First-principles data

monoclinic SbGaSe2Te (space group C2/m, monoclinic), under biaxial strain of +1% in the (100) plane / PBE+D3(BJ) / calculated VBM–CBM gap 0.00 eV
hexagonal Zn5Ga (space group P-6m2, hexagonal), -4.5% uniaxial strain parallel to [1-100] / WC / calculated VBM–CBM gap 0.00 eV
tetragonal TaAl (space group P4/mmm, tetragonal), +2% uniaxial strain parallel to [001] / GGA-PBEsol / calculated VBM–CBM gap 0.00 eV [measured: unstrained TaAl (phase not stated): band gap 0 eV (metallic, no gap)]
GeSi13 (space group Cm) / r²SCAN / calculated VBM–CBM gap 0.76 eV
monoclinic HfSiO4 (space group P2, monoclinic), [001], [010] shear strain component = +4.5% / HSE06@PBE / calculated VBM–CBM gap 6.47 eV [measured: unstrained HfSiO4 (amorphous): band gap 6.0 eV]
Zr2TiSiO8 (space group I-4) / GGA-PBE / calculated VBM–CBM gap 3.09 eV
In2Al3Sb5 (space group R3m) / HSEsol / calculated VBM–CBM gap 1.23 eV
TaNb2CN2 (space group P3m1), +1% biaxial strain in the (0001) plane / GGA-PBEsol / calculated VBM–CBM gap 0.00 eV
triclinic Ag4TeO5 (space group P-1, triclinic), under biaxial strain of +2% in the (010) plane / revPBE+D3(BJ) / calculated VBM–CBM gap 0.00 eV
antiferrodistortive SrTiO3 / r²SCAN / calculated VBM–CBM gap 2.30 eV [measured: band gap 3.26 eV (perovskite, single crystal, 3 K, optical absorption)]
monoclinic GeSi5N8 (space group Pm, monoclinic) / HSEsol / calculated VBM–CBM gap 5.35 eV
tetragonal IrPtCoAl3 (space group P4mm, tetragonal), -0.8% uniaxial strain parallel to [100] / LDA / calculated VBM–CBM gap 0.00 eV
orthorhombic Na3Ag2F5 (space group Immm, orthorhombic) / GGA-PBE / calculated VBM–CBM gap 0.99 eV
orthorhombic YScAlN3 (space group Imm2, orthorhombic) / GW (G0W0@PBE) / calculated VBM–CBM gap 1.41 eV
tetragonal Ba2SnPbO6 (space group P4/mmm, tetragonal), under biaxial strain of -3% in the (100) plane / LAK / calculated VBM–CBM gap 0.57 eV
orthorhombic Fe2CoPd2Ni3 (space group Pmm2, orthorhombic) / LDA / calculated VBM–CBM gap 0.00 eV